First-principles data

MoWS2Se2, nanosheet
functional: HSE06
ionization potential: 5.86 eV

ordered Sn0.5Ge0.5S (Pm)
functional: r2SCAN
remark: doubtful: it includes the strain energy of another functional's geometry
formation energy from the elements: -0.34 eV/atom

AgTi3 (Pm-3m), ε_biax = +1% in the (001) plane
functional: PBEsol
calculated band gap: 0.00 eV

AlScO3 (R3m)
functional: PBE+D3(BJ)
calculated minimum direct energy gap: 3.144 eV

VWN2 (P4/mmm), on the lattice of TiWN2
functional: rSCAN
calculated band gap: 0.00 eV

ordered PbS0.5Se0.5 (R-3m)
functional: HSE06@PBE
calculated band gap: 0.59 eV
measured: PbS0.5Se0.5 (alloy, Fm-3m): band gap 0.33 eV (300 K)

Zn3Mg3S5Te (P3m1)
functional: PBE
calculated minimum direct energy gap: 0.473 eV

In3Te4 (Fd-3m)
functional: MACE-MPA-0 (machine-learned potential)
lowest optical phonon frequency at Γ (imaginary shown as negative): 12.12 cm-1

BaPt2 (Fd-3m)
functional: PBEsol
lattice parameter a: 7.892 Å
ρ: 14.25 g/cc
average nearest-neighbour interatomic distance: 2.951 Å
measured: a = 7.92 Å (powder)

NiCu2Te3 (P-6m2)
functional: HSEsol
calculated band gap: 0.00 eV

TiPbN2 (P-6m2)
functional: PBE
atomic volume: 15.5 Å^3/atom

Rb3CsCl2Br2 (I4/mmm)
functional: SevenNet-0 (machine-learned potential)
formation energy from the elements: -1.94 eV/atom

AlGaInAs3 (Pmn2_1)
functional: PBE+D3(BJ)
calculated band gap: 0.50 eV

Na2LaYO4 (C2/m), -3% uniaxial strain along [100]
functional: HSE06@PBE
calculated minimum direct energy gap: 5.818 eV

HfSiO4 (Cmmm)
functional: LDA
formation energy from the elements: -3.28 eV/atom
measured: HfSiO4 (I41/amd): formation enthalpy -3.542 eV/atom (powder, 298 K, drop solution calorimetry)

Sn6C (P-31c)
functional: rev-vdW-DF2
ρ: 7.209 g/cc
average nearest-neighbour interatomic distance: 2.469 Å
lattice parameter a: 5.940 Å
c-axis length: 10.92 Å
mean distance between the carbon site and the 6 closest atoms: 2.469 Å

cubic RbPbI3 (Pm-3m)
functional: PBEsol
effective mass of electrons: 0.15 m_0

B3 ZnO
functional: PBEsol
remark: without LO-TO splitting
highest phonon wavenumber at q = 0 (without LO–TO splitting): 384 cm-1
measured: ZnO (P63mc): highest zone-centre phonon 551.7 cm⁻¹ (single crystal, 10 K, inelastic neutron scattering)

La2AlRuO6 (P4/mmm), at 6 GPa
functional: LAK
density of states within about 0.2 eV of the Fermi energy: 0.383 states/eV per atom

In6PAs5 (P3m1)
functional: PBE
ρ: 5.204 g/cc
average nearest-neighbour interatomic distance: 2.653 Å
lattice parameter a: 4.339 Å
c-axis length: 21.41 Å
mean distance between the indium site and the 4 closest atoms: 2.664 Å

ferruccite (NaBF4) (Cmcm), ε_biax = -0.5% in the (100) plane
functional: PBEsol
strain energy: 0.218 meV/atom
⟨σ_∥⟩ (tension positive): -0.311 GPa

TiSe2, nanosheet
functional: LDA (VWN)
density of states within about 0.2 eV of the Fermi energy: 0.316 states/eV per atom

CrW3N4 (C2/m), under 10 GPa
functional: HSE06
calculated band gap: 0.00 eV

Sn5MgO6 (P4mm)
functional: r2SCAN+D3(BJ)
lattice parameter a: 3.820 Å
c-axis length: 14.22 Å
ρ: 5.713 g/cc
average nearest-neighbour interatomic distance: 2.154 Å